First-principles data

We ran r2SCAN on MgAg6Al [P-6m2] (remark: doubtful) and found that its DOS within ~0.4 eV of E_F is 0.296 states/eV per atom.
When the (112̄0) facet of PdPt [P6̄m2] (4.1 Å film) is calculated with r2SCAN, the vacuum work function is 4.93 eV.
We ran r2SCAN on the point defect Ni_{Co} (site 2 of 2) in Co₃RuSi₈ [Fmmm] (1 in 6) and found that its lattice constant a is 7.585 Å, its unit cell dimension b is 7.619 Å, its cell parameter along the c axis is 10.92 Å, its average of the 8 shortest interatomic distances from the doping site is 2.345 Å and its relative variation of the volume per atom is 0.307 %.
We ran PET-OMat-S (machine-learned potential) on the point defect Ta_{Ti} in cubic S₂Ti (1 in 16) and found that its substitutional energy is 0.49 eV.
When the (100) facet of GeS₅Sc₅ [C2/m] (11.0 Å film) is calculated with PBEsol, the DOS within ~0.2 eV of E_F is 0.343 states/eV per atom.
We ran HSE06 on Te substituting for In in chalcopyrite CuInSe2 [I-42d] (1 in 8) and found that its calculated widest gap in the density of states around E_F is 0.279 eV and its calculated energy gap between occupied and unoccupied states is 0.000 eV. Experiment gives undoped CuInSe2 (chalcopyrite, I-42d) a band gap of 1.04 eV (single crystal, 300 K, spectroscopic ellipsometry).
We ran HSE06 on Ba₃O₉ScTi₂ [P3̄m1] and found that its highest spin moment of any atom is 0.215 μ_B.
We ran r2SCAN on the (100) facet of Ga₂MgY₂ [P4/mbm] (14.6 Å film) and found that its mean distance to the closest neighbouring atom is 2.820 Å, its distance between the top and bottom atomic planes of the slab is 13.47 Å and its shortest interatomic distance is 2.586 Å.
When In₄NbRh₆Ti [I4/mmm] is calculated with optB88-vdW, the DOS within ~0.4 eV of E_F is 0.742 states/eV per atom.
We ran r2SCAN on the (101) facet of Mn₅NbV₄ [P4/mmm] (5.6 Å film) and found that its vacuum work function is 3.94 eV.
When the (101̄0) facet of Hf₂N₄Zr₃ [P3̄m1] (5.6 Å film) is calculated with HSE06, the calculated bandgap is 0.00 eV.
We ran r2SCAN+rVV10 on the point defect As_{Si} (site 4 of 11) in CSi₁₁ [P3m1] (2.27% As) and found that its DOS within ~0.4 eV of E_F is 0.104 states/eV per atom.
When the point defect Ag_{Pd} in Au₂PdSn [I4̄m2] (1 in 8) is calculated with PET-OMAD-S (machine-learned potential), the substitutional energy is 0.58 eV.
When the (100) facet of Ag₂CaGeS₄ [I222] (16.9 Å film) is calculated with MACE-MPA-0+D3(BJ) (machine-learned potential), the surface energy is 0.44 J/m^2.
We ran MACE-MPA-0 (machine-learned potential) on the point defect Hg_{Cu} in CoCu₂Se₄Sn [I4̄2m] (1 in 8) and found that its substitutional energy is 0.32 eV.
When AlGa₃In₃Sb₇ [Cm] is calculated with r2SCAN, the lattice constant a is 7.743 Å, the unit cell dimension b is 4.470 Å and the cell parameter along the c axis is 25.73 Å.